CoY₂S₂Te₂O₁₄ (P1̄) by PBEsol+DMFT → maximum PM-phase persistent d-shell moment 2.862 μB, maximum short-time (τ = 0) d-shell moment 2.888 μB
Cu₂TaTiGe₄ (P4mm), neutral tantalum-site vacancy (VTa), periodic cell with 32 atoms by HSE06 → density of states N(E) averaged over approximately E_F ± 0.4 eV 0.293 states/eV per atom
FeZr₃ (P4/mmm) by HSE06 → theoretical electronic band gap 0.00 eV
Al₂Ga₅P₇ (Cm), neutral phosphorus on the aluminum site (PAl) (site 1 of 2), periodic cell with 42 atoms by HSE06 → theoretical largest energy gap near the Fermi level 1.128 eV, theoretical occupied-unoccupied gap 0.682 eV
KFrI₂(101̄0) (R3̄m), 9.0-Å-thick slab by PBEsol → IP 5.06 eV
Ga₂CaAs₂ (P6₃/mmc), bismuth dopant on an arsenic site (BiAs), x_Bi = 6.25% by HSE06 → theoretical largest energy gap near the Fermi level 0.383 eV, theoretical occupied-unoccupied gap 0.383 eV
In₂Ni₆N (Fm3̄m), neutral nitrogen-site vacancy (VN), 36 atoms per supercell, pure elements as reference by mBEEF (remark: doubtful: it includes the strain energy of another functional's geometry) → energy of formation 0.34 eV
Pb4SSeTe2 (Cm), (010) surface, 6.6 Å film by HSE06 → CBM depth below vacuum 3.87 eV
PtCa₂O₄ (Pbam), neutral oxygen-site vacancy (VO) (next to 4 Ca and 1 Pt), 28 atoms per supercell, pure elements as reference by LDA (remark: doubtful: it includes the strain energy of another functional's geometry) → energy of formation 4.28 eV
L21 InNi₂Zr(1 1 0), 4.4-Å-thick slab by vdW-DF-C09 (remark: doubtful: it includes the strain energy of another functional's geometry) → specific surface energy 2.01 J/m2
4H(b)-tantalum diselenide, tellurium dopant on a selenium site (TeSe) (site 1 of 2), 1 out of 24 by rev-vdW-DF2 (remark: doubtful: it includes the strain energy of another functional's geometry) → substitution energy E_sub 0.88 eV
Ru₂MoTi₃ (P4/mmm), silver dopant on a ruthenium site (AgRu), 1 out of 8 by r²SCAN → cell parameter a 3.097 angstrom, unit cell dimension c 9.397 angstrom, mean dopant-site bond length (CN = 8) 2.747 angstrom, ΔV/V (per-atom volumes) 1.268 %
Cu₂KRbH₄ (F4̄3m) by AM05 → largest normal-mode wavenumber at the simulation cell's Brillouin-zone center 1740 cm⁻¹, Poisson's ratio from the Hill-averaged bulk and shear moduli 0.253, polycrystalline longitudinal sound velocity 4.275 km/s, polycrystalline shear wave velocity 2.458 km/s, Debye temperature from elastic constants 335.8 K
PtBa₂Si(0 1 0) (Amm2), 7.5-Å-thick slab by HSE06 → theoretical electronic band gap 0.00 eV
CaGeN (P4/nmm), neutral germanium-site vacancy (VGe), 24 atoms per supercell, pure elements as reference by TPSS (remark: doubtful: it includes the strain energy of another functional's geometry) → energy of formation 1.89 eV
HfSe₂I₂ (P1̄) by GLLB-SC → hole conductivity effective mass (directional harmonic mean) 1.227 m_e
cementite-type Cr₃C(0 0 1), 6.7-Å-thick slab by r2SCAN+rVV10 → density of states N(E) averaged over approximately E_F ± 0.2 eV 0.648 states/eV per atom
Sr4FeSbO8 (Cmmm), N substituting for O (next to 1 Fe), 1 in 16 by HSE06 (remark: not the ground state) → substitution energy E_sub 4.98 eV
tetragonal platinum(II) sulfide, phosphorus dopant on a sulfur site (PS), biaxial ε_∥ = +1.5% on (001), doping level 1/16 by vdW-DF-C09 (remark: doubtful: it includes the strain energy of another functional's geometry) → substitution energy E_sub 0.84 eV
neodymium nitride (Fm3̄m) by r²SCAN → density of states N(E) averaged over approximately E_F ± 0.2 eV 0.059 states/eV per atom, spin polarization ratio near the Fermi energy 99.69 %, maximum local spin moment 2.714 μB; vs observed: ordered moment 2.69 μB (for Nd, by neutron diffraction, on a powder)
Ti3VC2N2 (C2/m), (010) surface, 7.5 Å film by LDA (remark: doubtful: it includes the strain energy of another functional's geometry) → specific surface energy 3.46 J/m2
CuFe₂Ti₂Zr (I4mm) by PET-OMat-S (machine-learned potential) → average volume per atom 14.5 A^3/atom
Ge₃SSeTe (Cm) by PBEsol (remark: doubtful: the gap is so narrow that the bands may be inverted) → average electron effective mass 0.18 m_e
Pt₂CaGeSi(1 0 0) (P4/nmm), 10.6-Å-thick slab by PBEsol → specific surface energy 1.01 J/m2